First-principles data

- diamond (carbon), uniaxial strain ∥ [001]: +1.5%: non-SCC DFTB (tight binding) ΔE vs. the undeformed cell 4.213 meV/atom, uniaxial normal stress (compression negative) 15.80 GPa
- rhombohedral Bi2SeTe2 [R3m]: PET-OMAD-S+D3(BJ) (machine-learned potential) lowest ω_opt(Γ) (< 0 if imaginary) 46.22 1/cm
- Sn [Pm-3m]: r²SCAN+rVV10 (remark: doubtful) density of states within about 0.2 eV of the Fermi energy 0.537 states/eV per atom, mean carrier speed at the Fermi energy 13.65 10⁵ m/s
- tetragonal Zr4CrN5 [I4/m]: DFT-LDA (remark: doubtful: it includes the strain energy of another functional's geometry) formation energy per atom -2.0 eV/atom
- hexagonal lithium iodide [P6_3mc], (0001) plane strained biaxially by -1.2%: GW (G₀W₀@PBE) calculated minimum vertical band gap 6.462 eV; vs expt.: LiI (P63mc): optical gap = 6.12 eV (film, exciton spectrum)
- ZrTi2Hf2N5 [R3m]: r2SCAN meta-GGA volume 11 Å³/atom
- monoclinic lithium metatitanate [C2/c], lattice fixed to that of Li2ZrO3: DFT (PBE) effective mass of electrons 1.27 m₀
- monoclinic Ga5AlP3As3 [Cm], uniaxial strain ∥ [100]: +2%: PET-OMat-S (machine-learned potential) volume 22 Å³/atom
- rock-salt vanadium carbide: r2SCAN meta-GGA total density of states (TDOS) at E_F 0.542 states/eV per atom, mean carrier speed at the Fermi energy 4.869 10⁵ m/s
- C15 HfV2 [Fd-3m]: rVV10 (remark: doubtful: it includes the strain energy of another functional's geometry) formation energy per atom 0.0 eV/atom
- tetragonal Ta3SbS10 [P4mm]: MACE-MPA-0 (machine-learned potential) volume 39 Å³/atom
- rhombohedral Ni3SO6 [R3]: PET-OMat-S (machine-learned potential) (remark: without LO-TO splitting) highest-frequency Γ mode without LO–TO splitting 704 1/cm
- Ge3Si3N8 [P-6], +0.5% biaxial strain in the (0001) plane: DFT (PBE) out-of-plane strain normal to (0001) -0.196 %
- Si4GeC3 [P-43m], +3% biaxial strain in the (001) plane: r2SCAN meta-GGA (remark: doubtful) density of states within about 0.2 eV of the Fermi energy 0.095 states/eV per atom
- CuCl [Fm-3m]: CHGNet 0.3.0 (machine-learned potential) G_VRH 11.46 GPa, E_Hill 32.24 GPa, ΔE relative to the WZ phase 163.5 meV/atom, Voigt-Reuss-Hill Poisson ratio ν_VRH 0.407, longitudinal sound speed in the polycrystalline material 3.856 km s⁻¹, transverse sound velocity v_t of the polycrystalline aggregate 1.527 km s⁻¹; vs expt.: CuCl (F-43m): shear modulus = 8.9 GPa, Young's modulus = 24.8 GPa; CuCl (zincblende, F-43m): Poisson's ratio = 0.396 (Hill average from single-crystal stiffnesses, ultrasonic pulse), longitudinal speed of sound = 3.512 km/s (Hill average from single-crystal stiffnesses, ultrasonic pulse), transverse speed of sound = 1.456 km/s (Hill average from single-crystal stiffnesses, ultrasonic pulse)
- GeSi3 [P2/m]: GLLB-SC effective mass of electrons 0.27 m₀
- WMo3S8 [P-6m2]: PBE+D3(BJ) (remark: without LO-TO splitting) highest-frequency Γ mode without LO–TO splitting 469 1/cm
- hexagonal YNi2B [P6_222]: DFT (PBE) volume 14 Å³/atom
- rhombohedral InAlN2 [R3m]: TPSS calculated band-gap energy 0.7 eV; vs expt.: Al0.5In0.5N (alloy, wurtzite, P63mc): optical gap = 2.56 eV (film, sputtered on sapphire, degenerate n-type 10^20-10^21 cm-3, Burstein-Moss shifted)
- tetragonal FeAu7 [I4/mmm]: PET-OMat-S (machine-learned potential) G_VRH 13.99 GPa, E_Hill 40.58 GPa, Voigt-Reuss-Hill Poisson ratio ν_VRH 0.450, longitudinal sound speed in the polycrystalline material 3.006 km s⁻¹, transverse sound velocity v_t of the polycrystalline aggregate 0.905 km s⁻¹, Debye temperature from elastic constants 118.4 K
- monoclinic titanium trisulfide [P2_1/m], (001) plane strained biaxially by -0.75%: PBE+D3(BJ) distance from Ti to its farthest first-shell neighbor 2.594 angstrom, out-of-plane strain normal to (001) 0.308 %
- monoclinic Ga2Al2As3Bi [Pm], uniaxial strain ∥ [100]: +1%: DFT (PBE) distance from Al to its farthest first-shell neighbor 2.692 angstrom
- rhombohedral KLiTa2O6 [R32]: r2SCAN meta-GGA hole effective mass m_h* harmonically averaged over directions 2.166 m₀
- orthorhombic chromium vanadate [Cmmm], input structure: Cmmm, No. 65: DFT-LDA (remark: doubtful: it includes the strain energy of another functional's geometry) formation energy per atom -2.5 eV/atom